Calculated properties

HSE06 hybrid DFT run on ordered In0.375Ga0.375Al0.25P in #16, Zn_Al, 1-in-4 replacement finished: calculated widest band gap in the vicinity of the Fermi level = 1.986 eV, calculated ε(lowest unoccupied) − ε(highest occupied) = 0.000 eV
r2SCAN meta-GGA run on ordered In0.8Al0.2P0.4As0.6 in #44 finished: calculated widest band gap in the vicinity of the Fermi level = 0.797 eV, calculated ε(lowest unoccupied) − ε(highest occupied) = 0.797 eV
DD-r2SCANH run on MgCd3Te4 in Pmm2, Mn substituting for Cd (site 1 of 2), 1 in 12 finished: calculated widest band gap in the vicinity of the Fermi level = 2.346 eV, calculated ε(lowest unoccupied) − ε(highest occupied) = 2.346 eV, M_tot per cell = 5 μB, largest local spin magnetic moment μ_spin = 4.608 μB
r2SCANh run on AgCdKS2 in #13 finished: calculated widest band gap in the vicinity of the Fermi level = 2.899 eV, calculated ε(lowest unoccupied) − ε(highest occupied) = 2.899 eV [experimental value: AgCdKS2 (alloy, P-3m1): band gap 1.92 eV (diffuse reflectance)]
r2SCAN meta-GGA run on alpha-cristobalite GeO2, Sc_Ge, 1-in-8 replacement finished: calculated widest band gap in the vicinity of the Fermi level = 3.182 eV, calculated ε(lowest unoccupied) − ε(highest occupied) = 0.888 eV [experimental value: undoped GeO2 (rutile, P42/mnm): band gap 4.68 eV (10 K, optical absorption)]
HSE06 hybrid DFT run on thortveitite-type O7Si2Y2, vanadium-on-Si substitution, 1-in-6 replacement finished: calculated widest band gap in the vicinity of the Fermi level = 2.992 eV, calculated ε(lowest unoccupied) − ε(highest occupied) = 2.992 eV, M_tot per cell = 1 μB, largest local spin magnetic moment μ_spin = 0.780 μB
r2SCAN+D3(BJ) run on Mg2CdZnO4 in P-4m2, Ga substituting for Zn, 1 in 8 finished: calculated widest band gap in the vicinity of the Fermi level = 1.874 eV, calculated ε(lowest unoccupied) − ε(highest occupied) = 0.000 eV
CAM-B3LYP run on HK3OS4W in #31 finished: calculated widest band gap in the vicinity of the Fermi level = 6.320 eV, calculated ε(lowest unoccupied) − ε(highest occupied) = 6.320 eV
mTASK run on HfMgPt2Sb2 in #43 finished: calculated widest band gap in the vicinity of the Fermi level = 0.224 eV, calculated ε(lowest unoccupied) − ε(highest occupied) = 0.224 eV
HSE06 hybrid DFT run on BaLa2FeS5 in I4/mcm, neutral Fe vacancy, 36-atom cell (remark: doubtful) finished: calculated widest band gap in the vicinity of the Fermi level = 1.039 eV
r2SCANh run on ordered Sb2S0.5Se1.5Te in #8 finished: calculated widest band gap in the vicinity of the Fermi level = 0.912 eV, calculated ε(lowest unoccupied) − ε(highest occupied) = 0.912 eV
RS-DDH run on Bi2NaO6Ta in #146, neutral Ta_Na, simulation box of 40 atoms finished: calculated widest band gap in the vicinity of the Fermi level = 1.564 eV, calculated ε(lowest unoccupied) − ε(highest occupied) = 1.495 eV, M_tot per cell = 2 μB, largest local spin magnetic moment μ_spin = 0.975 μB
TM run on ordered In0.5Ga0.5N in #7 finished: calculated widest band gap in the vicinity of the Fermi level = 0.513 eV, calculated ε(lowest unoccupied) − ε(highest occupied) = 0.513 eV [experimental value: In0.5Ga0.5N (alloy, wurtzite, P63mc): band gap 1.75 eV (film, 295 K, optical absorption)]
DD-r2SCANH run on C3GeSi4 in #26, neutral Ge_Si (next to 2 C), simulation box of 32 atoms finished: calculated widest band gap in the vicinity of the Fermi level = 1.356 eV, calculated ε(lowest unoccupied) − ε(highest occupied) = 1.356 eV
B1WC run on C in #166, S_C (site 1 of 2), doped with 3.57% sulfur (remark: doubtful: the k-mesh, or the interpolation on it, may be too coarse) finished: calculated widest band gap in the vicinity of the Fermi level = 0.381 eV, calculated ε(lowest unoccupied) − ε(highest occupied) = 0.381 eV [experimental value: undoped C (diamond, Fd-3m): band gap 5.4 eV (298 K)]
r2SCAN meta-GGA run on ordered AlAs0.375Sb0.625 in #6 finished: calculated widest band gap in the vicinity of the Fermi level = 1.134 eV, calculated ε(lowest unoccupied) − ε(highest occupied) = 1.134 eV
vdW-DF2 run on CuO6Ta2 in #44, Nb_Ta, 1-in-8 replacement (remark: doubtful) finished: calculated widest band gap in the vicinity of the Fermi level = 1.797 eV [experimental value: undoped CuO6Ta2 (phase not stated): band gap 2.4 eV]
HSE06 hybrid DFT run on In2Se5 in I4/m, neutral Se vacancy (3-fold site), 28-atom cell finished: calculated widest band gap in the vicinity of the Fermi level = 1.806 eV, calculated ε(lowest unoccupied) − ε(highest occupied) = 1.806 eV
DD-r2SCANH run on GaO4Ta in #30, neutral O_i, simulation box of 24 atoms finished: calculated widest band gap in the vicinity of the Fermi level = 6.031 eV, calculated ε(lowest unoccupied) − ε(highest occupied) = 6.031 eV [experimental value: undoped GaO4Ta (P2/c): band gap 4.61 eV (powder, diffuse reflectance)]
r2SCAN meta-GGA run on ordered K0.5Na0.5TaO3 in #38, neutral V_O (2-fold site), simulation box of 40 atoms (remark: doubtful: the moment doesn't fit the electron count, so bands are partly filled on this k-mesh) finished: calculated widest band gap in the vicinity of the Fermi level = 2.320 eV, calculated ε(lowest unoccupied) − ε(highest occupied) = 0.000 eV
evGW@r2SCAN run on SrO2 in Cmcm, Ba substituting for Sr, 25% Ba finished: calculated widest band gap in the vicinity of the Fermi level = 6.029 eV, calculated ε(lowest unoccupied) − ε(highest occupied) = 6.029 eV
HSE06+D3(BJ) run on MoSTe in #62, Se_S, 1-in-8 replacement finished: calculated widest band gap in the vicinity of the Fermi level = 1.051 eV, calculated ε(lowest unoccupied) − ε(highest occupied) = 1.051 eV
HSE06+D3(BJ) run on InSiTe3 in P-31m, Pt substituting for In, 1 in 6 finished: calculated widest band gap in the vicinity of the Fermi level = 0.905 eV, calculated ε(lowest unoccupied) − ε(highest occupied) = 0.000 eV
optB88-vdW run on ilmenite-type LiNbO3, Ni_Li, 1-in-8 replacement finished: calculated widest band gap in the vicinity of the Fermi level = 0.975 eV, calculated ε(lowest unoccupied) − ε(highest occupied) = 0.000 eV [experimental value: undoped LiNbO3 (R3c): optical gap 3.81 eV (optical absorption)]